LDA predicts that Ti6InBi in Pm-3 has a DOS within ~0.2 eV of EF of 1.582 states/eV per atom.
rVV10 gives rhombohedral ScInSb₂Te₆ in R3m, No. 160 a DOS within ~0.2 eV of EF of 0.275 states/eV per atom.
HSE06 gives Ti3AuN in P63/mmc a DOS within ~0.2 eV of EF of 0.528 states/eV per atom.
r²SCAN gives orthorhombic Sr₂Au₂ZnSi₅ in Amm2, No. 38 (-0.5% uniaxial strain along [100]) a DOS within ~0.2 eV of EF of 0.349 states/eV per atom, a strain energy Es of 0.155 meV/atom and a uniaxial stress (tension positive) of -0.363 GPa.
LDA predicts that tetragonal Al₄NP₂Bi in P-4m2, No. 115 has a DOS within ~0.2 eV of EF of 0.130 states/eV per atom, a G_Hill of 33.93 GPa, an aggregate Young's modulus Y (VRH) of 90.15 GPa, an elastic stiffness c11 of 131.1 GPa, an elastic stiffness c12 of 74.08 GPa and an elastic stiffness c13 of 71.10 GPa.
WC gives tetragonal Mo₃Al₂Cu₃ in P-4m2, No. 115 a DOS within ~0.2 eV of EF of 0.616 states/eV per atom.
PBEsol gives orthorhombic ZrAl₂Si in Cmcm, No. 63 a DOS within ~0.2 eV of EF of 0.285 states/eV per atom, a G_Hill of 74.31 GPa, an aggregate Young's modulus Y (VRH) of 184.4 GPa, an isotropic Poisson ratio (VRH) of 0.241, a vL (polycrystal) of 7.066 km/s and a transverse wave speed cT in a polycrystalline solid of 4.129 km/s.
PBEsol gives cubic La₄O in Pm-3m, No. 221 (-1.6% biaxial strain in the (110) plane) a DOS within ~0.2 eV of EF of 1.038 states/eV per atom, a strain energy Es of 5.014 meV/atom and an average in-plane normal stress (+ tensile, − compressive) of -1.914 GPa.
r²SCAN gives orthorhombic NbRuIrCo in Pmmm, No. 47 (at 4.5 GPa) a DOS within ~0.2 eV of EF of 0.761 states/eV per atom and a ⟨vF⟩ of 4.350 10⁵ m/s.
PBEsol predicts that orthorhombic ZrCoZn in Cmcm, No. 63 (-0.8% uniaxial strain along [001]) has a DOS within ~0.2 eV of EF of 0.589 states/eV per atom, a strain energy Es of 0.455 meV/atom and a uniaxial stress (tension positive) of -1.289 GPa.
r²SCAN predicts that orthorhombic TiZr₂N in Immm, No. 71 (on the lattice of HfZr2N) has a DOS within ~0.2 eV of EF of 0.577 states/eV per atom and a ⟨vF⟩ of 3.314 10⁵ m/s.
r²SCAN predicts that rhombohedral Y₂GaTe in R-3m, No. 166 has a DOS within ~0.2 eV of EF of 0.403 states/eV per atom, a ⟨vF⟩ of 5.337 10⁵ m/s, a Drude plasma energy ħω_p averaged over directions of 3.326 eV, a basal-plane Drude plasma energy ħω_p of 3.835 eV, a Drude plasma energy ħω_p along the c axis of 1.946 eV and an orientation-averaged ρλ product of 24.05 10⁻¹⁶ Ω m².
WC gives hexagonal SrCuAg in P-6m2, No. 187 a DOS within ~0.2 eV of EF of 0.406 states/eV per atom.
LDA predicts that trigonal V₅Mo in P-3m1, No. 164 (-1.2% biaxial strain in the (0001) plane) has a DOS within ~0.2 eV of EF of 1.468 states/eV per atom.
r2SCAN+rVV10 predicts that monoclinic W₃CuAl₂ in P2/m, No. 10 has a DOS within ~0.2 eV of EF of 0.472 states/eV per atom.
r²SCAN gives orthorhombic PbBeSnTe₃ in Imm2, No. 44 (remark: doubtful: it relaxed to a cell whose proportions differ from the given one's by over 8%) a DOS within ~0.2 eV of EF of 0.042 states/eV per atom.
PBEsol gives tetragonal Cr₂In in I4/mmm, No. 139 a DOS within ~0.2 eV of EF of 0.902 states/eV per atom, a ⟨vF⟩ of 2.883 10⁵ m/s, a G_Hill of 89.05 GPa, an aggregate Young's modulus Y (VRH) of 228.7 GPa, an elastic stiffness c11 of 312.4 GPa and an elastic stiffness c12 of 114.2 GPa.
optB86b-vdW gives cubic WMo₂ in Fd-3m, No. 227 a DOS within ~0.2 eV of EF of 1.288 states/eV per atom.
EV93 predicts that tetragonal Ti₃NbRu₄ in P4/mmm, No. 123 has a DOS within ~0.2 eV of EF of 0.468 states/eV per atom.
rev-vdW-DF2 gives monoclinic VSnS₃Se in Pm, No. 6 a DOS within ~0.2 eV of EF of 0.513 states/eV per atom, a spin polarization P close to the Fermi level of 64.60 % and a maximum spin magnetic moment on a single atom of 0.891 μB.
r2SCAN-L gives hexagonal ordered Zn₂PdGa₀.₅Al₀.₅ in P-6m2, No. 187 a DOS within ~0.2 eV of EF of 0.235 states/eV per atom.
LDA (VWN)+SOC gives MoNi2Al in P4/mmm (+3% shear strain between [110] and [001]) a DOS within ~0.2 eV of EF of 0.773 states/eV per atom and a ⟨vF⟩ of 3.816 10⁵ m/s.
HSE06 gives cubic Ba₂CeRuO₆ in Fm-3m, No. 225 a DOS within ~0.2 eV of EF of 0.260 states/eV per atom and a spin polarization P close to the Fermi level of -100 %.
PBEsol gives orthorhombic AlBNSb in Pmm2, No. 25 a DOS within ~0.2 eV of EF of 0.255 states/eV per atom and a ⟨vF⟩ of 7.085 10⁵ m/s.
r²SCAN predicts that Nb3In in Pm-3n (at 3 GPa) has a DOS within ~0.2 eV of EF of 1.450 states/eV per atom.
PBEsol+SOC gives tetragonal Ti₂AuAg₃ in P4mm, No. 99 (on the lattice of Sc2AuAg3) a DOS within ~0.2 eV of EF of 0.673 states/eV per atom, a maximum spin magnetic moment on a single atom of 0.451 μB and a maximum absolute local orbital moment of 0.030 μB.
HSE06 gives tetragonal MgGaP in P4/nmm, No. 129 a DOS within ~0.2 eV of EF of 0.289 states/eV per atom, an elastic stiffness c11 of 83.36 GPa, an elastic stiffness c12 of 92.52 GPa, an elastic stiffness c13 of 20.74 GPa, an elastic stiffness c33 of 119.0 GPa and an elastic stiffness c44 of 35.94 GPa.
r2SCAN+rVV10 gives cubic MnCu₄In in F-43m, No. 216 (+3% uniaxial strain along [110]) a DOS within ~0.2 eV of EF of 0.318 states/eV per atom, a spin polarization P close to the Fermi level of 24.39 %, a maximum spin magnetic moment on a single atom of 4.281 μB, a strain energy Es of 5.128 meV/atom and a uniaxial stress (tension positive) of 4.161 GPa. When unstrained MnCu4In (P63mc) is measured, the ordered moment is 4.5 μB (for Mn, at 22 K, by neutron diffraction).
r²SCAN predicts that Y2AsSe in Pmmn (on the lattice of La2AsSe) has a DOS within ~0.2 eV of EF of 0.365 states/eV per atom.
optPBE-vdW gives HfRh2Cu in P4/mmm a DOS within ~0.2 eV of EF of 0.891 states/eV per atom, a ⟨vF⟩ of 2.894 10⁵ m/s, a G_Hill of 80.80 GPa, an aggregate Young's modulus Y (VRH) of 211.9 GPa, an elastic stiffness c11 of 265.5 GPa and an elastic stiffness c12 of 125.8 GPa.
LDA gives orthorhombic TiRu₃Al₂ in Cmmm, No. 65 a DOS within ~0.2 eV of EF of 0.743 states/eV per atom.
PBEsol+U predicts that LuIrSi3 in I4mm has a DOS within ~0.2 eV of EF of 0.265 states/eV per atom.